Relaxed structures from a DFT study of ZnTe (F-43m) with Al on 6.25% of the Zn sites (1.1×10²¹ cm⁻³); periodic array of neutral dopants, at the undoped r2SCAN+rVV10 lattice

They can include metastable forms, forms that only their symmetry keeps from distorting, and reference structures, such as a clean host or a free molecule. Many lattices were held, and may come from another functional.

A doped cell (AlZn15Te16), relaxed in r2SCAN on the undoped crystal's lattice:
{"group": "I-43m", "cell": {"a": 12.163}, "sites": [["Al", "2a", 0, 0, 0], ["Te", "8c", 0.1263, 0.1263, 0.1263], ["Te", "24g", 0.1244, 0.3747, 0.3747], ["Zn", "6b", 0, 0, 0.5], ["Zn", "24g", 0.0023, 0.2513, 0.7487]]}
